Computed values

At the PBEsol level, GaScYN3 (space group Cm, no. 8) (in the unit cell of YScInN3) shows a mean NN distance of 2.156 Å and a mean Ga-site bond distance (CN = 6) of 2.322 Å.

According to optB88-vdW, ReSSe (space group R3m, no. 160) has a stiffness matrix element C13 of 32.03 GPa, a stiffness matrix element C33 of 54.34 GPa and a stiffness matrix element C44 of 12.97 GPa.

At the PBE+D4 level, Ag4SrAsSb (space group R3m, no. 160) shows an average DOS within approximately ±0.2 eV of the Fermi level of 0.145 states/eV per atom.

At the PBE+D3 level, RbNaHI (space group P4mm) (+2% uniaxial strain along [001]) shows a cell volume per atom of 34.2 Å^3/atom.

At the LAK level, MnLi2N2 (space group P-3m1, no. 164) shows a net spin moment of 0.60 μB/atom.

According to PET-MAD-S 1.6+D3(BJ) (machine-learned potential), ordered Mg0.5Zn0.5S0.5Se0.5 (space group P3m1, no. 156) has a cell volume per atom of 22.4 Å^3/atom.

According to PET-MAD-S 1.6 (machine-learned potential), ordered CsPbCl1.5Br1.5 (space group P-4m2, no. 115) (under 1 GPa) has a cell volume per atom of 37.7 Å^3/atom.

According to PBEsol, GeSn2N4 (space group P21/m, no. 11) (under +1.8% shear between [100] and [010]) (remark: without LO-TO splitting) has a highest optical phonon frequency at Γ of 833 cm-1.

According to PET-OMat-S (machine-learned potential), NiPdPtCo (space group Pm, no. 6) has a bulk elastic modulus of 166 GPa.

According to PET-MAD-S 1.6+D3(BJ) (machine-learned potential), ordered In0.5Ga0.5As (space group Amm2, no. 38) has a cell volume per atom of 25.1 Å^3/atom.

According to LDA, RuNbSr2O6 (space group P4/mbm, no. 127) has an E_form of -2.93 eV/atom.

According to PBEsol, rutile titanium dioxide (space group P42/mnm, no. 136) (-0.5% (001) biaxial strain) has a cell volume per atom of 10.3 Å^3/atom. When unstrained TiO2 (P42/mnm) is measured, the volume is 10.41 Å³/atom (diffraction).